{"compound": "CGeZr2", "space_group": "R3m, rhombohedral", "method": "MACE-MPA-0 (machine-learned potential)", "cell volume per atom [Å^3/atom]": 16.5}
{"compound": "Sr4Cd4SiGe3", "space_group": "I4mm", "method": "DFT-PBEsol", "cell volume per atom [Å^3/atom]": 25.3}
{"compound": "intermetallic Cd3Ag", "space_group": "Cmmm, orthorhombic", "method": "SOGGA", "cell volume per atom [Å^3/atom]": 18.9}
{"compound": "Cd4ZnS5 (cadmium zinc sulfide)", "space_group": "I-4m2, tetragonal", "method": "optB88-vdW", "cell volume per atom [Å^3/atom]": 24.6}
{"compound": "RaS2 (radium sulfide)", "space_group": "C2/c, monoclinic", "system": "-1.6% biaxial strain in the (001) plane", "method": "DFT-HSE06", "cell volume per atom [Å^3/atom]": 31.5}
{"compound": "CaYB4 (calcium yttrium boride)", "space_group": "P6/mmm, hexagonal", "method": "optB88-vdW", "cell volume per atom [Å^3/atom]": 12.2}
{"compound": "AuCu3", "space_group": "R-3m", "measured": "AuCu3 (Pm-3m): volume = 13.08 Å³/atom (diffraction)", "method": "r²SCAN+D4", "cell volume per atom [Å^3/atom]": 12.9}
{"compound": "Ga4InN4Sb", "space_group": "R3m, rhombohedral", "method": "PET-OMAD-S (machine-learned potential)", "cell volume per atom [Å^3/atom]": 14.9}
{"compound": "intermetallic Pt3ZnGa2", "space_group": "P4/mmm, tetragonal", "method": "HSE12s", "cell volume per atom [Å^3/atom]": 14.6}
{"compound": "CsZn4BiAs2 (cesium zinc bismuth arsenide)", "space_group": "P4/mmm, tetragonal", "system": "at 2 GPa", "method": "DFT-HSE06", "cell volume per atom [Å^3/atom]": 24.5}
{"compound": "rhombohedral BiFeO3", "space_group": "R3c", "system": "-1.5% uniaxial strain along [0001]", "measured": "unstrained BiFeO3 (R3c): volume = 12.46 Å³/atom (298 K, diffraction)", "method": "DFT-PBEsol", "cell volume per atom [Å^3/atom]": 12.0}
{"compound": "S3SeSn2", "space_group": "R-3m, rhombohedral", "method": "DFT-r2SCAN", "cell volume per atom [Å^3/atom]": 24.6}
{"compound": "fcc Ag", "system": "+1.5% biaxial strain in the (110) plane", "measured": "unstrained Ag (Fm-3m): volume = 17.06 Å³/atom (diffraction)", "method": "DFT-r2SCAN", "cell volume per atom [Å^3/atom]": 17.6}
{"compound": "Tl2SnPbTe3 (thallium tin lead telluride)", "space_group": "Cm, monoclinic", "method": "LC-ωPBE+SOC", "remark": "doubtful: it relaxed to a cell whose proportions differ from the given one's by over 8%", "cell volume per atom [Å^3/atom]": 35.5}
{"compound": "intermetallic Au4InPd7", "space_group": "P-43m, cubic", "method": "DFT-HSE06", "cell volume per atom [Å^3/atom]": 19.6}
{"compound": "InGaB2As3Sb", "space_group": "Cm", "method": "DFT-PBEsol", "cell volume per atom [Å^3/atom]": 19.9}
{"compound": "Ag2HgPbS2Te2", "space_group": "Fmm2, orthorhombic", "method": "r²SCAN+SOC", "cell volume per atom [Å^3/atom]": 29.8}
{"compound": "BaSrCa2Ge2", "space_group": "Pmn21", "method": "DFT-HSE06", "cell volume per atom [Å^3/atom]": 32.3}
{"compound": "Au3NbTe4", "space_group": "P-43m", "system": "-2% biaxial strain in the (110) plane", "method": "DFT-PBEsol", "cell volume per atom [Å^3/atom]": 29.0}
{"compound": "Y4HfZrP6 (yttrium hafnium zirconium phosphide)", "space_group": "Cmmm, orthorhombic", "method": "HISS+SOC", "cell volume per atom [Å^3/atom]": 20.8}
{"compound": "InGa5Sb6", "space_group": "R3", "system": "+2% biaxial strain in the (0001) plane", "method": "rMS-RPBEl", "cell volume per atom [Å^3/atom]": 31.4}
{"compound": "Sr2NbO4 (strontium niobium oxide)", "space_group": "I4/mmm, tetragonal", "system": "+1% uniaxial strain along [110]", "method": "DFT-r2SCAN", "cell volume per atom [Å^3/atom]": 14.6}
{"compound": "AgTaCl6 (silver tantalum chloride)", "space_group": "R-3, rhombohedral", "system": "at 1 GPa", "method": "rev-vdW-DF2", "cell volume per atom [Å^3/atom]": 23.4}
{"compound": "27R-SiC", "space_group": "R3m", "system": "+2% uniaxial strain along [0001]", "measured": "unstrained SiC (27-layer polytype, R3m): volume = 10.34 Å³/atom (diffraction)", "method": "DFT-r2SCAN", "cell volume per atom [Å^3/atom]": 10.5}
{"compound": "CsLiO4S", "space_group": "F-43m, cubic", "measured": "CsLiO4S (Pnma): volume = 16.19 Å³/atom (diffraction)", "method": "DFT-r2SCAN", "cell volume per atom [Å^3/atom]": 16.9}
{"compound": "BaSnS2 (barium tin sulfide)", "space_group": "Pm, monoclinic", "measured": "BaSnS2 (P21/c): volume = 28.57 Å³/atom (diffraction)", "method": "optB88-vdW", "cell volume per atom [Å^3/atom]": 29.3}
{"compound": "CsSeTeY", "space_group": "R3m, rhombohedral", "method": "DFT-PBEsol", "cell volume per atom [Å^3/atom]": 34.4}
{"compound": "intermetallic SrRhZn", "space_group": "P4/nmm, tetragonal", "method": "PET-MAD-S 1.6 (machine-learned potential)", "cell volume per atom [Å^3/atom]": 22.4}
{"compound": "intermetallic Au2AgSn2", "space_group": "P3m1, trigonal", "method": "PET-OMat-S (machine-learned potential)", "cell volume per atom [Å^3/atom]": 23.2}
{"compound": "PdNiGe (palladium nickel germanide)", "space_group": "P4/nmm, tetragonal", "system": "-0.5% uniaxial strain along [001]", "method": "r²SCAN+rVV10", "cell volume per atom [Å^3/atom]": 13.3}
{"compound": "Co3GeNiSi3", "space_group": "R3, rhombohedral", "method": "DFT-PBEsol", "cell volume per atom [Å^3/atom]": 11.0}
{"compound": "C4CdHgN4Se4", "space_group": "I-4, tetragonal", "measured": "volume = 21.87 Å³/atom (291 K, diffraction)", "method": "MACE-MPA-0 (machine-learned potential)", "cell volume per atom [Å^3/atom]": 25.6}